compound; symmetry; case; theory; remark; result; experiment
gold (Au); Cmcm, #63; -; r²SCAN+D4; -; "mass density 18.70 g cm⁻³; density of states at the Fermi level 0.281 per eV per atom"; Au (Fm-3m): density 19200 kg/m³, or 19.2 g/cm³ (approximate)
ordered Hg0.5Zn0.5Se0.75S0.25; C2, #5; (102)-oriented surface; r²SCAN+rVV10; -; surface energy 0.4 J m-2; -
CoPt; C2/m; -; r²SCAN; -; ΔHf -0.1 eV per atom; CoPt (P4/mmm): formation enthalpy -25 kJ/mol (thermochemical compilation)
TaW3; C2/m; -; r²SCAN; -; net magnetic moment μ 0.0 μB/atom; -
Mn3Fe9Si4; Amm2; (013) surface; r²SCAN; -; surface energy 1.9 J m-2; -
LuTi5Pt5AuGe6; Cm, #8; He_i center; r²SCAN; -; "binding energy (BE) of one additional He atom -1.10 eV; lattice volume expansion due to a single helium interstitial 2.9 Å3; change in total magnetization of the cell upon insertion of one He atom 0.00 μB"; -
Ti4Nb2InB10S2; P-6m2; -; r²SCAN; -; cell volume per atom 11 Å³ per atom; -
Li2Ga2W3TeO16; P2, #3; -; r²SCAN; -; calculated band gap 3.4 eV; -
Si7C; P-43m, #215; -; r²SCAN; -; cell volume per atom 17 Å³ per atom; -
RuSbS; P21/c, #14; -; r²SCAN; -; "modulus of elasticity in shear 97 GPa; Young's modulus 237 GPa"; -
NiPdSi2; P21/m, #11; (001)-oriented surface, no spin; r²SCAN; -; surface energy 1.5 J m-2; -
Zn2Fe3RhO8; P4332; -; r²SCAN+U; -; ΔHf -1.6 eV per atom; -
Al3O4(OH); Cc, #9; -; r²SCAN; -; bulk modulus B 213 GPa; -
CuTcO4; P21/c; -; r²SCAN; -; "modulus of elasticity in shear 72 GPa; Young's modulus 187 GPa"; -
Ba3BiO5; C2/m, #12; neutral V_Ba center; r²SCAN+rVV10; -; total magnetic moment change ΔM upon vacancy formation 0.00 μB; -
TaIr4Ge; C222, #21; -; r²SCAN; -; ΔHf -0.5 eV per atom; -
lithium metagermanate (Li2GeO3); Cmc21, #36; -; r²SCAN; -; cell volume per atom 11 Å³ per atom; volume 10.66 Å³/atom (diffraction)
Nd8O9Se3; P21/m, #11; (401)-oriented surface; r²SCAN; 4f levels left out; E_vac − E_VBM 4.8 eV; -
NaZr6Al6C9Sb2; P-3m1, #164; -; r²SCAN+rVV10; -; cell volume per atom 14 Å³ per atom; -
LuCuO3; Cmcm; -; r²SCAN+U+rVV10; the magnetic order is undecided; "maximum local magnetic moment 0.37 μB; volume magnetization μ0M 0.13 T; magnitude of the spin polarization at the Fermi level 11 %; E(lowest non-FM order) − E(FM) -0.2 meV per magnetic atom"; -
Th3Ni3Sb4; R3m, #160; -; r²SCAN; -; "mass density 8.52 g cm⁻³; ΔE vs. competing phases 287 meV/atom; cohesive energy per atom 4.89 eV per atom"; -
ZnGaF5; C2/c, #15; -; HSEsol; -; calculated band gap 6.5 eV; -
barium difluoride (BaF2); P-62m, #189; -; r²SCAN; -; net magnetic moment μ 0.0 μB/atom; -
KSn2Sb2; R-3m; -; r²SCAN+rVV10; -; cell volume per atom 33 Å³ per atom; -
cubic pyrochlore yttrium digermanate; -; -; HSE06; -; cell volume per atom 11 Å³ per atom; Y2Ge2O7 (P43212): volume 13.01 Å³/atom (295 K, diffraction)
BaDyCuTe3; Cmcm, #63; -; r²SCAN+rVV10; -; ΔHf -1.5 eV per atom; -
Ag3SnGe4P6; I-42m, #121; -; r²SCAN; -; bulk modulus B 69 GPa; -
K2OsO3; Immm; -; HSE06; -; calculated band gap 1.5 eV; -
Ca11Al14O32; C2, #5; -; DD-RSH-CAM; -; calculated smallest vertical gap relative to the band gap Eg, both from DD-RSH-CAM 0.00 eV; -
RuOsSi2; P21; interstitial H; r²SCAN; -; "lattice volume expansion due to a single hydrogen interstitial 3.2 Å3; change in total magnetization of the cell upon insertion of one H atom 0.00 μB"; -
Li12Cu10Te11; P1, #1; -; r²SCAN+rVV10; -; ΔHf -0.6 eV per atom; -
titania (TiO2); P21/m, #11; -; r²SCAN; -; cell volume per atom 12 Å³ per atom; TiO2 (P42/mnm): volume 10.41 Å³/atom (diffraction)